With GGA-PBE, we obtain for LaSc3 [Fm-3m, no. 225] an elastic stiffness c44 of 42.21 GPa and a Poisson's ratio (Voigt–Reuss–Hill average) of 0.334.
Calculations on Al3As5GaIn [R3m, no. 160] with PET-MAD-S 1.6 (machine-learned potential) yield an elastic stiffness c44 of 32.25 GPa, a Poisson's ratio (Voigt–Reuss–Hill average) of 0.262, an empirical-model Hv of 5.492 GPa, a polycrystalline longitudinal elastic wave velocity vl of 5.044 km s⁻¹, a polycrystalline transverse sound velocity of 2.863 km s⁻¹ and a Debye temperature from elastic constants of 328.8 K.
With SevenNet-0 (machine-learned potential), we obtain for Cd3In2O6 [R3m, no. 160] an elastic stiffness c44 of 21.77 GPa.
With PET-OMAD-S (machine-learned potential), we obtain for AlGaInP3 [P3m1, no. 156] an elastic stiffness c44 of 31.37 GPa.
Calculations on CoRuSi4 [R-3m, no. 166] with PET-OMat-S (machine-learned potential) yield an elastic stiffness c44 of 67.81 GPa.
With PET-OMat-S+D3(BJ) (machine-learned potential), we obtain for MgSe2Sr [R-3m, no. 166] an elastic stiffness c44 of 37.05 GPa, a Poisson's ratio (Voigt–Reuss–Hill average) of 0.262, a polycrystalline longitudinal elastic wave velocity vl of 4.578 km s⁻¹, a polycrystalline transverse sound velocity of 2.599 km s⁻¹ and a Debye temperature from elastic constants of 295.4 K.
When Ir (Fm-3m) is measured, the C44 is 256 GPa (single crystal, 300 K), the Poisson's ratio is 0.26 (fcc, 298 K, annealed), the longitudinal speed of sound is 5380 m/s (fcc, 293 K), the transverse speed of sound is 3050 m/s (fcc) and the Debye temperature is 420 K (cubic). Calculations on fcc Ir with GGA-PBEsol yield an elastic stiffness c44 of 285.6 GPa, a Poisson's ratio (Voigt–Reuss–Hill average) of 0.243, a polycrystalline longitudinal elastic wave velocity vl of 5.619 km s⁻¹, a polycrystalline transverse sound velocity of 3.275 km s⁻¹ and a Debye temperature from elastic constants of 448.0 K.
As measured, Cu (Fm-3m) has a C44 of 75.6 GPa (single crystal, 293 K, adiabatic). Calculations on Cu [Fm-3m] with optB88-vdW yield an elastic stiffness c44 of 72.49 GPa.
As measured, PW (Pnma) has a Debye temperature of 472 K (single crystal, calorimetric, low-temperature specific heat). Calculations on PW [I4_1md, no. 109] with PET-MAD-S 1.6 (machine-learned potential) yield an elastic stiffness c44 of 106.7 GPa, a Poisson's ratio (Voigt–Reuss–Hill average) of 0.307, a polycrystalline longitudinal elastic wave velocity vl of 5.716 km s⁻¹, a polycrystalline transverse sound velocity of 3.017 km s⁻¹ and a Debye temperature from elastic constants of 412.3 K.
Calculations on NiMo2 [P-3m1] with EAM (force field) (remark: doubtful: the cell is unstable against strain in DFT) yield an elastic stiffness c44 of 36.18 GPa, a Poisson's ratio (Voigt–Reuss–Hill average) of 0.348, a polycrystalline longitudinal elastic wave velocity vl of 3.994 km s⁻¹, a polycrystalline transverse sound velocity of 1.926 km s⁻¹ and a Debye temperature from elastic constants of 258.5 K.
Calculations on C6NbTa5 [P-3m1, no. 164] with PET-OMAD-S (machine-learned potential) yield an elastic stiffness c44 of 203.6 GPa, a Poisson's ratio (Voigt–Reuss–Hill average) of 0.285, a polycrystalline longitudinal elastic wave velocity vl of 6.103 km s⁻¹, a polycrystalline transverse sound velocity of 3.346 km s⁻¹ and a Debye temperature from elastic constants of 500.0 K.
With PET-OMat-S+D3(BJ) (machine-learned potential), we obtain for TiSn2SSe5 [P3m1] an elastic stiffness c44 of 10.20 GPa and a Poisson's ratio (Voigt–Reuss–Hill average) of 0.265.
With Stillinger-Weber (force field), we obtain for Cd2HgSe3 [P3m1, no. 156] an elastic stiffness c44 of 24.11 GPa, a Poisson's ratio (Voigt–Reuss–Hill average) of 0.284, a polycrystalline longitudinal elastic wave velocity vl of 3.664 km s⁻¹, a polycrystalline transverse sound velocity of 2.011 km s⁻¹ and a Debye temperature from elastic constants of 220.2 K.
Calculations on Al5N6Sc [P3m1, no. 156] with PET-MAD-S 1.6 (machine-learned potential) yield an elastic stiffness c44 of 62.44 GPa, a Poisson's ratio (Voigt–Reuss–Hill average) of 0.291, a polycrystalline longitudinal elastic wave velocity vl of 9.572 km s⁻¹, a polycrystalline transverse sound velocity of 5.196 km s⁻¹ and a Debye temperature from elastic constants of 775.0 K.
Calculations on Cu2InLuO4 [P-3m1, no. 164] with MACE-MPA-0 (machine-learned potential) yield an elastic stiffness c44 of 17.94 GPa, a Poisson's ratio (Voigt–Reuss–Hill average) of 0.363, a polycrystalline longitudinal elastic wave velocity vl of 4.911 km s⁻¹, a polycrystalline transverse sound velocity of 2.279 km s⁻¹ and a Debye temperature from elastic constants of 312.4 K.
With GGA-PBEsol, we obtain for Al2NP [P-4m2, no. 115] (fixed Ga2NP cell) an elastic stiffness c44 of 83.70 GPa, a Poisson's ratio (Voigt–Reuss–Hill average) of 0.260, a polycrystalline longitudinal elastic wave velocity vl of 8.336 km s⁻¹, a polycrystalline transverse sound velocity of 4.748 km s⁻¹ and a Debye temperature from elastic constants of 631.9 K.
In experiments on Hf2Rh (Ti2Ni type, Fd-3m), the Debye temperature is 178 K (calorimetric, annealed 2 h at 1300 °C, low-temperature specific heat). Calculations on Hf2Rh [I4/mcm, no. 140] with PET-MAD-S 1.6 (machine-learned potential) yield an elastic stiffness c44 of 16.62 GPa, a Poisson's ratio (Voigt–Reuss–Hill average) of 0.399, a polycrystalline longitudinal elastic wave velocity vl of 3.564 km s⁻¹, a polycrystalline transverse sound velocity of 1.460 km s⁻¹ and a Debye temperature from elastic constants of 183.7 K.
With PET-MAD-S 1.6 (machine-learned potential), we obtain for C3Hf2NZr2 [R3m, no. 160] an elastic stiffness c44 of 173.4 GPa.
In experiments on InSb (F-43m), the Poisson's ratio is 0.298 (isotropic average of measured elastic constants), the longitudinal speed of sound is 3.59 km/s (293 K), the transverse speed of sound is 1.91 km/s (293 K) and the Debye temperature is 205 K (from elastic constants, ultrasonic elastic constants at low temperature). In experiments on InSb (sphalerite, F-43m), the Vickers hardness is 220 kgf/mm² (square pyramid, H50). With PET-OMat-S (machine-learned potential), we obtain for wurtzite InSb [P63mc] an elastic stiffness c44 of 16.31 GPa, a Poisson's ratio (Voigt–Reuss–Hill average) of 0.293, an empirical-model Hv of 2.907 GPa, a polycrystalline longitudinal elastic wave velocity vl of 3.494 km s⁻¹, a polycrystalline transverse sound velocity of 1.892 km s⁻¹ and a Debye temperature from elastic constants of 189.4 K.
In the lab, Au (Fm-3m) shows a C44 of 42 GPa (cubic, single crystal, 296.5 K), a Poisson's ratio of 0.44 (annealed), a longitudinal speed of sound of 3.24 km/s (approximate), a transverse speed of sound of 1200 m/s, or 1.2 km/s (293 K, hard drawn) and a Debye temperature of 165 K (fcc). Calculations on fcc Au with DFT-LDA yield an elastic stiffness c44 of 54.43 GPa, a Poisson's ratio (Voigt–Reuss–Hill average) of 0.424, a polycrystalline longitudinal elastic wave velocity vl of 3.454 km s⁻¹, a polycrystalline transverse sound velocity of 1.256 km s⁻¹ and a Debye temperature from elastic constants of 165.8 K.
With PET-MAD-S 1.6+D3(BJ) (machine-learned potential), we obtain for BaCCd2Se [P3m1, no. 156] an elastic stiffness c44 of 36.93 GPa, a Poisson's ratio (Voigt–Reuss–Hill average) of 0.264, a polycrystalline longitudinal elastic wave velocity vl of 3.984 km s⁻¹, a polycrystalline transverse sound velocity of 2.255 km s⁻¹ and a Debye temperature from elastic constants of 261.2 K.
Calculations on Fe3Ga2Mo3 [R-3m, no. 166] with MACE-MPA-0 (machine-learned potential) yield an elastic stiffness c44 of 48.77 GPa, a Poisson's ratio (Voigt–Reuss–Hill average) of 0.372, a polycrystalline longitudinal elastic wave velocity vl of 5.353 km s⁻¹, a polycrystalline transverse sound velocity of 2.414 km s⁻¹ and a Debye temperature from elastic constants of 339.8 K.
With MACE-MPA-0 (machine-learned potential), we obtain for IrMo [R-3m, no. 166] an elastic stiffness c44 of 141.5 GPa, a Poisson's ratio (Voigt–Reuss–Hill average) of 0.299, a polycrystalline longitudinal elastic wave velocity vl of 5.522 km s⁻¹, a polycrystalline transverse sound velocity of 2.956 km s⁻¹ and a Debye temperature from elastic constants of 398.5 K.
With PET-OMat-S (machine-learned potential), we obtain for CuInSe2 [R3m] an elastic stiffness c44 of 14.26 GPa.
Experiment gives InP (F-43m) a Poisson's ratio of 0.292 (isotropic average of measured elastic constants), a Knoop hardness of 5.4 GPa, a longitudinal speed of sound of 4.99 km/s and a transverse speed of sound of 3.08 km/s. Experiment gives InP (zincblende, F-43m) a Debye temperature of 321 K (300 K). Calculations on wurtzite InP [P63mc] with SevenNet-l3i5 (machine-learned potential) yield an elastic stiffness c44 of 32.14 GPa, a Poisson's ratio (Voigt–Reuss–Hill average) of 0.255, an empirical-model Hv of 5.344 GPa, a polycrystalline longitudinal elastic wave velocity vl of 4.847 km s⁻¹, a polycrystalline transverse sound velocity of 2.781 km s⁻¹ and a Debye temperature from elastic constants of 308.7 K.
With SevenNet-0 (machine-learned potential), we obtain for HfN2V [P4/mmm, no. 123] an elastic stiffness c44 of 36.98 GPa, a Poisson's ratio (Voigt–Reuss–Hill average) of 0.406, a polycrystalline longitudinal elastic wave velocity vl of 5.979 km s⁻¹, a polycrystalline transverse sound velocity of 2.375 km s⁻¹ and a Debye temperature from elastic constants of 365.6 K.
With vdW-DF2, we obtain for GeSiSn2 [P-4m2, no. 115] an elastic stiffness c44 of 31.18 GPa, a Poisson's ratio (Voigt–Reuss–Hill average) of 0.203, an empirical-model Hv of 3.871 GPa, a polycrystalline longitudinal elastic wave velocity vl of 3.977 km s⁻¹, a polycrystalline transverse sound velocity of 2.428 km s⁻¹ and a Debye temperature from elastic constants of 250.7 K.
Calculations on Cd6S3Se2Te [P3m1, no. 156] with Stillinger-Weber (force field) yield an elastic stiffness c44 of 30.16 GPa.
With MACE-MPA-0 (machine-learned potential), we obtain for Al3CoCuNi [P3m1, no. 156] an elastic stiffness c44 of 57.40 GPa, a Poisson's ratio (Voigt–Reuss–Hill average) of 0.326, a polycrystalline longitudinal elastic wave velocity vl of 6.473 km s⁻¹, a polycrystalline transverse sound velocity of 3.289 km s⁻¹ and a Debye temperature from elastic constants of 477.4 K.
Calculations on Au2CrO4Sc [P-3m1, no. 164] with MACE-MPA-0 (machine-learned potential) yield an elastic stiffness c44 of 30.25 GPa, a Poisson's ratio (Voigt–Reuss–Hill average) of 0.340, a polycrystalline longitudinal elastic wave velocity vl of 4.711 km s⁻¹, a polycrystalline transverse sound velocity of 2.322 km s⁻¹ and a Debye temperature from elastic constants of 326.7 K.
Calculations on FePd [R-3m, no. 166] with EAM (force field) yield an elastic stiffness c44 of 46.03 GPa, a Poisson's ratio (Voigt–Reuss–Hill average) of 0.361, a polycrystalline longitudinal elastic wave velocity vl of 4.888 km s⁻¹, a polycrystalline transverse sound velocity of 2.282 km s⁻¹ and a Debye temperature from elastic constants of 323.1 K.
Calculations on Bi2FeO6Ru [R3, no. 146] with SevenNet-l3i5 (machine-learned potential) yield an elastic stiffness c44 of 42.77 GPa.